Computed values

- (010)-oriented orthorhombic zinc chloride surface, 15.6 Å film: HSE06@PBE ionization potential (IP) 8.65 eV
- LiBiO3 in R-3c, (11-20) surface, 10.8 Å film: DFT-PBEsol mean NN distance 1.958 Å, slab thickness between the outermost nuclei 10.22 Å, minimum atomic pair distance r_min 1.869 Å
- Hf₅ZrN₆ in P-62m, hexagonal: DFT-PBE wavenumber of the lowest-lying optical phonon at the Brillouin zone centre (negative if imaginary) 135.1 cm⁻¹
- Si₃CGe₂ in Cm, monoclinic, aluminum substitutional on silicon (site 2 of 6), 1 in 18: PET-MAD-S 1.6 (machine-learned potential) substitutional energy -0.21 eV
- VSnSe₄ in P2/m, monoclinic, two-dimensional structure, 2 layers: PBE+D3(BJ) average DOS within approximately ±0.2 eV of the Fermi level 0.485 states/eV per atom, spin polarization P close to the Fermi level 56.51 %, largest single-site spin moment (m_max) 0.959 μ_B
- (11-20)-oriented In₂GaAlSb₄ surface in R3m, rhombohedral, 6.8 Å film: revPBE ionization potential (IP) 4.50 eV
- (010)-oriented double perovskite LiLa₂RuO₆ surface, 11.6 Å film: r²SCAN+D3(BJ)-ATM (remark: not the ground state) largest single-site spin moment (m_max) 1.562 μ_B
- Sc₂GaAlN₄ in Cm, monoclinic: SevenNet-l3i5 (machine-learned potential) B0 202 GPa
- ordered Mg₀.₅Zn₀.₅O in R-3m, rhombohedral, neutral magnesium on the zinc site, under -1.5% of biaxial strain in the (0001) plane ({111} on the underlying cubic axes), 28-atom cell: AM05 computed widest band gap in the vicinity of the Fermi level 2.859 eV, computed energy gap between occupied and unoccupied states 2.859 eV; vs experimental value: Mg0.5Zn0.5O (alloy, P63mc): band gap = 4.5 eV (film)
- ilmenite-type magnesium metagermanate in R-3, rhombohedral: DFT-PBEsol average volume per atom 9.8 Å³/atom; vs experimental value: volume = 9.67 Å³/atom (diffraction)
- (010)-oriented cesium lead bromide surface in Pnma, orthorhombic, 4.5 Å film: HSE06@PBE computed bandgap energy 4.06 eV
- (100)-oriented Ga₃As₂Sb surface in I-4m2, tetragonal, 6.3 Å film: DFT-PBE ionization potential (IP) 4.73 eV
- Nb₃WSe₄S₄ in P1, triclinic: hybrid DFT (HSE06) computed bandgap energy 0.00 eV
- Li2HfN2 in P-3m1, (10-11) surface, 7.5 Å film: DFT-PBE ionization potential (IP) 3.32 eV
- Al₃P₂As in P3m1, trigonal, neutral missing phosphorus atom (site 1 of 2), 24-atom cell: DFT (r2SCAN) (remark: doubtful: the moment doesn't fit the electron count, so bands are partly filled on this k-mesh) total magnetization of the cell 0.778 μ_B, largest single-site spin moment (m_max) 0.055 μ_B
- (110)-oriented zinc-blende aluminum phosphide surface, 7.8 Å film: PET-MAD-S 1.6 (machine-learned potential) surface energy per unit area 0.99 J m-2
- MnNiP₂S₆ in C2, monoclinic, neutral manganese on the phosphorus site, 30-atom cell: DFT (LDA) total magnetization of the cell 11 μ_B, largest single-site spin moment (m_max) 4.271 μ_B
- MgHgZn₂S₄ in P3m1, trigonal: DFT-PBEsol electron effective mass 0.15 m_e
- (010)-oriented GaAlAsP surface in Cm, monoclinic, 17.7 Å film: r²SCAN+D4 surface energy per unit area 1.00 J m-2
- aluminum antimonide in P1, triclinic, neutral hydrogen in an interstitial position, 30-atom cell: DFT-PBEsol maximum displacement of a host atom from its unrelaxed position 0.289 Å
- Mg3ZnCd2S3Se3 in P31m: DFT-PBEsol ρ_calc 3.961 g/cm3, mean NN distance 2.443 Å, a-axis length 7.125 Å, cell length c 6.638 Å, avg. distance from Zn to its 4 NNs 2.400 Å, avg. distance from Cd to its 4 NNs 2.589 Å
- (11-20)-oriented ordered Cd₀.₅Hg₀.₅S surface in R3m, rhombohedral, 4.1 Å film: DFT-PBEsol computed bandgap energy 1.57 eV
- ordered Sn₀.₅Ge₀.₅ in P6₃mc, hexagonal: DFT-PBEsol average volume per atom 28.4 Å³/atom
- β-silicon nitride in P6₃/m, hexagonal, neutral missing nitrogen atom (site 1 of 2), 28-atom cell, Si-rich: DFT (LDA) (remark: doubtful: it includes the strain energy of another functional's geometry) formation energy 3.75 eV